Calculated properties

crystal	symmetry	theory	result	experimental value
TeO<sub>2</sub>	Fdd2	r2SCAN meta-GGA	largest phonon frequency in the Brillouin zone 761 cm^-1; average phonon frequency 333 cm^-1; Debye temperature from the first moment of the phonon density of states 639 K; largest gap in the phonon spectrum 98 cm^-1; vibrational zero-point energy 62.0 meV atom⁻¹; gravimetric heat capacity at constant volume (298 K) 0.366 J/(g K)	TeO2 (P43212): Debye temperature = 235 K (single crystal, from elastic constants, resonant ultrasound elastic constants to 10 K)
SrCaZnSbP	Cmc2<sub>1</sub>	r²SCAN+rVV10	largest phonon frequency in the Brillouin zone 341 cm^-1; highest zone-center longitudinal optical phonon frequency 341 cm^-1; average phonon frequency 149 cm^-1; Debye temperature from the first moment of the phonon density of states 285 K; largest gap in the phonon spectrum 40 cm^-1; vibrational zero-point energy 27.6 meV atom⁻¹	-
Mn3Ni	P63/mmc	r2SCAN meta-GGA	largest phonon frequency in the Brillouin zone 302 cm^-1; average phonon frequency 186 cm^-1; Debye temperature from the first moment of the phonon density of states 356 K; largest gap in the phonon spectrum 0 cm^-1; vibrational zero-point energy 34.5 meV atom⁻¹; gravimetric heat capacity at constant volume (298 K) 0.416 J/(g K)	-
Lu4Zr3O12	P1	r2SCAN meta-GGA	largest phonon frequency in the Brillouin zone 728 cm^-1; highest zone-center longitudinal optical phonon frequency 725 cm^-1; average phonon frequency 338 cm^-1; Debye temperature from the first moment of the phonon density of states 647 K; largest gap in the phonon spectrum 23 cm^-1; vibrational zero-point energy 62.8 meV atom⁻¹	-